Calculated properties

DFT (r2SCAN) run on Co3Pd (R-3m, rhombohedral) finished: largest atomic magnetic moment = 2.07 Bohr magnetons, Js = 1.44 T, magnitude of the spin polarization at the Fermi level = 57 %, energy of the lowest non-ferromagnetic order relative to the ferromagnetic state = 4 meV per magnetic atom
DFT (r2SCAN) run on Ge6MgMn6 (Cmmm, orthorhombic) (remark: the magnetic order is undecided) finished: largest atomic magnetic moment = 3.21 Bohr magnetons, Js = 0.00 T, magnitude of the spin polarization at the Fermi level = 0.00 %, energy of the lowest non-ferromagnetic order relative to the ferromagnetic state = -1 meV per magnetic atom; vs experiment: Ge6MgMn6 (P6/mmm): ordered moment = 2.02 μB (for Mn, 1.4 K, neutron powder diffraction), saturation moment per atom = 0.9385 μB (polycrystal, in a saturating field, 5 K, magnetisation at 9 T)
DFT (r2SCAN) run on RbCa5Ta2Nb4O19 (Pmc21) finished: largest atomic magnetic moment = 0.29 Bohr magnetons, Js = 0.00 T, magnitude of the spin polarization at the Fermi level = 0.00 %, energy of the lowest non-ferromagnetic order relative to the ferromagnetic state = -9 meV per magnetic atom
DFT (r2SCAN) run on Ba5O10Ru2 (P6_3/mmc, hexagonal) finished: largest atomic magnetic moment = 1.43 Bohr magnetons, Js = 0.00 T, energy of the lowest non-ferromagnetic order relative to the ferromagnetic state = -43 meV per magnetic atom
DFT (r2SCAN) run on FeHf3Si3 (Cmcm, orthorhombic) finished: largest atomic magnetic moment = 2.14 Bohr magnetons, Js = 0.00 T, magnitude of the spin polarization at the Fermi level = 0.00 %, energy of the lowest non-ferromagnetic order relative to the ferromagnetic state = -78 meV per magnetic atom
DFT (PBEsol) run on Au3CoPb4Y4 (P-43m, cubic) finished: largest atomic magnetic moment = 0.80 Bohr magnetons, Js = 0.04 T, magnitude of the spin polarization at the Fermi level = 39 %, energy of the lowest non-ferromagnetic order relative to the ferromagnetic state = 6 meV per magnetic atom
r²SCAN+U run on CoLiO7P2 (P2_1/c, monoclinic) finished: largest atomic magnetic moment = 2.98 Bohr magnetons, Js = 0.00 T, energy of the lowest non-ferromagnetic order relative to the ferromagnetic state = -5 meV per magnetic atom
DFT (r2SCAN) run on Cu4MnSn (F-43m, cubic) finished: largest atomic magnetic moment = 4.25 Bohr magnetons, Js = 0.00 T, magnitude of the spin polarization at the Fermi level = 0.00 %, energy of the lowest non-ferromagnetic order relative to the ferromagnetic state = -54 meV per magnetic atom; vs experiment: ordered moment = 4.7 μB (for Mn, at 22 K, by neutron diffraction)
DFT (r2SCAN) run on Bi2CoMn4 (I4/mcm, tetragonal) finished: largest atomic magnetic moment = 3.71 Bohr magnetons, Js = 1.43 T, magnitude of the spin polarization at the Fermi level = 8 %, energy of the lowest non-ferromagnetic order relative to the ferromagnetic state = 47 meV per magnetic atom
DFT (r2SCAN) run on As16BeCa7Mn16 (Pm, monoclinic) finished: largest atomic magnetic moment = 4.50 Bohr magnetons, Js = 0.00 T, energy of the lowest non-ferromagnetic order relative to the ferromagnetic state = -319 meV per magnetic atom
DFT (r2SCAN) run on CuO5V2 (Pnma, orthorhombic) finished: largest atomic magnetic moment = 0.68 Bohr magnetons, Js = 0.00 T, energy of the lowest non-ferromagnetic order relative to the ferromagnetic state = -3 meV per magnetic atom
r²SCAN+U run on Ni5O8Rh2 (Immm, orthorhombic) (remark: the magnetic order is undecided) finished: largest atomic magnetic moment = 1.70 Bohr magnetons, Js = 0.16 T, energy of the lowest non-ferromagnetic order relative to the ferromagnetic state = -81.8 meV per magnetic atom
HSE06+D3 run on HgPt17S36 (P-3m1, trigonal) (remark: the magnetic order is undecided) finished: largest atomic magnetic moment = 0.13 Bohr magnetons, Js = 0.02 T
DFT (r2SCAN) run on AlFe2RuScZr (Cmc2_1, orthorhombic) finished: largest atomic magnetic moment = 2.51 Bohr magnetons, Js = 0.00 T, magnitude of the spin polarization at the Fermi level = 0.00 %, energy of the lowest non-ferromagnetic order relative to the ferromagnetic state = -18 meV per magnetic atom
DFT (r2SCAN) run on MnAs2 (Pa-3) finished: largest atomic magnetic moment = 3.35 Bohr magnetons, Js = 0.63 T, magnitude of the spin polarization at the Fermi level = 73 %, energy of the lowest non-ferromagnetic order relative to the ferromagnetic state = 30 meV per magnetic atom
r²SCAN+U+rVV10 run on MnO11P4 (Cmme, orthorhombic) (remark: the magnetic order is undecided) finished: largest atomic magnetic moment = 4.23 Bohr magnetons, Js = 0.24 T, energy of the lowest non-ferromagnetic order relative to the ferromagnetic state = 0.0 meV per magnetic atom
r²SCAN+rVV10 run on CuF8Nb (P2/c, monoclinic) (remark: the magnetic order is undecided) finished: largest atomic magnetic moment = 1.21 Bohr magnetons, Js = 0.18 T, energy of the lowest non-ferromagnetic order relative to the ferromagnetic state = 0.0 meV per magnetic atom
DFT (r2SCAN) run on GeV2O4 (Fd-3m) finished: largest atomic magnetic moment = 2.07 Bohr magnetons, Js = 0.00 T, energy of the lowest non-ferromagnetic order relative to the ferromagnetic state = -339 meV per magnetic atom
r²SCAN+rVV10 run on tetragonal perovskite O3PbV finished: largest atomic magnetic moment = 0.69 Bohr magnetons, Js = 0.00 T, energy of the lowest non-ferromagnetic order relative to the ferromagnetic state = -23 meV per magnetic atom
DFT (r2SCAN) run on AsFe4Ge (P-62m, hexagonal) finished: largest atomic magnetic moment = 2.68 Bohr magnetons, Js = 1.24 T, magnitude of the spin polarization at the Fermi level = 30 %
DFT (r2SCAN) run on Cr2O6Pd (P2/m, monoclinic) (remark: the magnetic order is undecided) finished: largest atomic magnetic moment = 1.83 Bohr magnetons, Js = 0.00 T, magnitude of the spin polarization at the Fermi level = 0.00 %, energy of the lowest non-ferromagnetic order relative to the ferromagnetic state = -3.3 meV per magnetic atom
r²SCAN+rVV10 run on Gd2MoO6 (C2/c) (remark: the magnetic order is undecided) finished: largest atomic magnetic moment = 6.84 Bohr magnetons, Js = 0.00 T, energy of the lowest non-ferromagnetic order relative to the ferromagnetic state = -2 meV per magnetic atom
DFT (r2SCAN) run on inverse Heusler Mn2NiSn finished: largest atomic magnetic moment = 3.85 Bohr magnetons, Js = 0.06 T, magnitude of the spin polarization at the Fermi level = 4 %, energy of the lowest non-ferromagnetic order relative to the ferromagnetic state = -234 meV per magnetic atom; vs experiment: Mn2NiSn (alloy, Fm-3m): saturation moment per atom = 0.7 μB (3 K, SQUID M(H) extrapolated from 7 T to zero field)
DFT (r2SCAN) run on MnNi23Sn8 (Amm2, orthorhombic) finished: largest atomic magnetic moment = 3.59 Bohr magnetons, Js = 0.13 T, magnitude of the spin polarization at the Fermi level = 8 %, energy of the lowest non-ferromagnetic order relative to the ferromagnetic state = 4 meV per magnetic atom